Computed values

Task: estimate the r²SCAN+U result for Na2FeO3 [C2/c].
Answer: enthalpy of formation -1.60 eV/atom

Task: estimate the r²SCAN result for cubic PtPbBi [P2$_1$3, no. 198].
Answer: enthalpy of formation -0.20 eV/atom

Q: What does r²SCAN give for cubic ZrNi$_4$Cd [F$\bar{4}$3m, no. 216]?
A: The enthalpy of formation is -0.34 eV/atom.

Task: estimate the r²SCAN result for TiMn2 [R-3m].
Answer: enthalpy of formation -0.10 eV/atom
Experiment gives TiMn2 (P63/mmc) a formation enthalpy of -86.75 kJ/mol (298 K, drop calorimetry).